DFT results

compound, symmetry, system, functional, calculated minimum direct energy gap [eV], experiment
Pb₄TeSSe₂, I4/mmm, "(100)-oriented surface, slab thickness = 12.3 Å", r²SCAN+rVV10, 0.900, -
hexagonal germanium oxide, -, -, HSE06@PBE, 5.508, "band gap = 6.6 eV (hexagonal, quartz type)"
In₂TeSe, P6₃mc, "two-dimensional crystal, layer count 2", HSE06@PBE, 1.427, -
AgCu3O2, -, "(0001) film, about 12 Å thick (on the ordered crystal's own axes), with S for the outermost O", HSEsol, 2.217, -
SnSi2, Imma, "(110) surface, 7.7 Å film, hydrogen-capped", DFT-PBE, 1.944, -
Na4H3F, P4/mmm, "(110) surface, 9.5 Å film", DFT-PBE, 3.810, -
rock-salt PbSe, Fm-3m, "(110) surface, 13.1 Å film", LAK, 1.400, "bulk PbSe (rocksalt, Fm-3m): smallest direct gap = 0.29 eV (300 K)"
ilmenite-type ZnSnO3, R-3, "(0001) surface, 9.5 Å film", PBE+D3, 1.922, "bulk ZnSnO3 (R-3): optical gap = 3.7 eV (at an unstated temperature, by optical absorption)"
Rb₂CaH₄, -, "slab cut parallel to the (001) plane, approximately 15 Å thick, with Br on the outermost H sites", hybrid DFT (HSE06), 5.023, -
PAsO₄, Pnma, "two-dimensional crystal, layer count 3", HSE06@PBE, 6.030, -
cadmium orthostannate, Pbam, "(010)-oriented surface, slab thickness = 9.9 Å", HSE06@PBE, 2.029, -
orthorhombic antimony(III) selenide, -, "two-dimensional crystal, layer count 2", PBE0@PBE, 1.995, "bulk Sb2Se3 (orthorhombic, Pnma): smallest direct gap = 1.17 eV (298 K)"